PBEsol run on Li5Ag (P-62m) finished: elastic constant C33 = 48.87 GPa, elastic constant C44 = 9.28 GPa, Poisson's ratio (Hill average) = 0.320, longitudinal speed of sound in a polycrystal = 3.867 km/s, transverse speed of sound in a polycrystal = 1.991 km/s, elastic Debye temperature = 257.0 K
vdW-DF2 run on HfMo2O8 (P-3m1) (remark: without LO-TO splitting) finished: top optical phonon = 955 cm⁻¹
rev-vdW-DF2 run on HfSnS4 (P-3m1) finished: volume = 22.7 Å³ per atom
HSE06+D3(BJ) run on shcherbinaite (O5V2) finished: theoretical smallest direct gap = 3.864 eV [lab value: smallest direct gap = 2.3 eV (powder, diffuse reflectance)]